Nb5AlSn2 (I4/mcm): theory against experiment

Lattice constant a. Calculations give 10.69 Å with DFT (r2SCAN). In the lab it is 10.638 Å (tetragonal W5Si3-type, 300 K, powder XRD).

Debye temperature. Calculations give 351.2 K with PET-OMat-S (machine-learned potential) and 396 K with DFT (r2SCAN). Experiment gives 340 K (tetragonal W5Si3-type, ceramic, calorimetric, low-temperature specific heat).

Lattice constant c. Calculations give 5.173 Å with DFT (r2SCAN). Experiment gives 5.225 Å (tetragonal W5Si3-type, 300 K, powder XRD).